First-principles data

Compound	Symmetry	Theory	Result	experimental value
RhPdAs	P4/nmm, no. 129	r2SCAN+rVV10, harmonic	lowest optical phonon at Γ (negative if imaginary) by r2SCAN 56 cm⁻¹; highest phonon at Γ without the LO shift by r2SCAN 295 cm⁻¹; lowest phonon among the waves that double the cell (negative if imaginary) by r2SCAN 22 cm⁻¹; most imaginary phonon (negative, or 0 if there is none) by r2SCAN 0 cm⁻¹; top of the phonon spectrum by r2SCAN 309 cm⁻¹; mean phonon frequency by r2SCAN 156 cm⁻¹	-
Al(OH)$_3$	R3c, no. 161	r2SCAN+rVV10, harmonic	lowest optical phonon at Γ (negative if imaginary) by r2SCAN 115 cm⁻¹; highest phonon at Γ without the LO shift by r2SCAN 3595 cm⁻¹; lowest phonon among the waves that double the cell (negative if imaginary) by r2SCAN 140 cm⁻¹; most imaginary phonon (negative, or 0 if there is none) by r2SCAN 0 cm⁻¹; top of the phonon spectrum by r2SCAN 3613 cm⁻¹; ratio of the lowest phonon gap's upper edge to its lower (1 if there is no gap) by r2SCAN 1.16	Al(OH)3 (gibbsite, P21/c): highest zone-centre phonon 3620 cm⁻¹ (powder, infrared spectroscopy)
Cs$_2$AgBi	Cmcm, no. 63	r2SCAN+rVV10, harmonic	lowest optical phonon at Γ (negative if imaginary) by r2SCAN 21 cm⁻¹; highest phonon at Γ without the LO shift by r2SCAN 168 cm⁻¹; lowest phonon among the waves that double the cell (negative if imaginary) by r2SCAN 12 cm⁻¹; most imaginary phonon (negative, or 0 if there is none) by r2SCAN 0 cm⁻¹; top of the phonon spectrum by r2SCAN 171 cm⁻¹; mean phonon frequency by r2SCAN 60 cm⁻¹	-
BaSrZrTiO$_6$	F$\bar{4}$3m, no. 216	r2SCAN, harmonic	lowest optical phonon at Γ (negative if imaginary) by r2SCAN -68 cm⁻¹; highest phonon at Γ without the LO shift by r2SCAN 814 cm⁻¹; lowest phonon among the waves that double the cell (negative if imaginary) by r2SCAN 38 cm⁻¹; most imaginary phonon (negative, or 0 if there is none) by r2SCAN -68 cm⁻¹; top of the phonon spectrum by r2SCAN 814 cm⁻¹	-